Simulation summary

In the lab, Bi2Se3 (R-3m) shows a Debye temperature of 182 K (calorimetric, low-temperature specific heat). At the HSE06+D3 level, rhombohedral bismuth(III) selenide shows a Debye temperature (Θ_D) of 201 K.
Experiment gives Sr (Fm-3m) a Debye temperature of 147 K (compiled low-temperature limit). At the hybrid DFT (HSE06) level, alpha-strontium shows a Debye temperature (Θ_D) of 116 K.
Experimentally, Y2O3 (Ia-3) has a Debye temperature of 460 K (approximate). According to r2SCANh, cubic Y2O3 (Ia-3) has a Debye temperature (Θ_D) of 496 K.
According to r2SCAN0, orthorhombic samarium chromite has a Debye temperature (Θ_D) of 575 K.